MgCdF₄ (#65), +0.5% biaxial strain in the (001) plane by GGA-PBE -> volume per atom 13.7 Å³/atom
anatase-type SnO₂ by GGA-PBEsol (remark: doubtful: the pseudopotential, basis or grid may have caused an error) -> volume per atom 14.4 Å³/atom; vs experiment: SnO2 (P42/mnm): volume 11.92 Å³/atom (diffraction)
Cs₄TiGeCl₁₂ (#166), at 4 GPa by GGA-PBE -> volume per atom 26.3 Å³/atom
Rb2AgInBr6 (Fm-3m), -1.2% biaxial strain in the (001) plane by PET-OMat-S (machine-learned potential) -> volume per atom 34.0 Å³/atom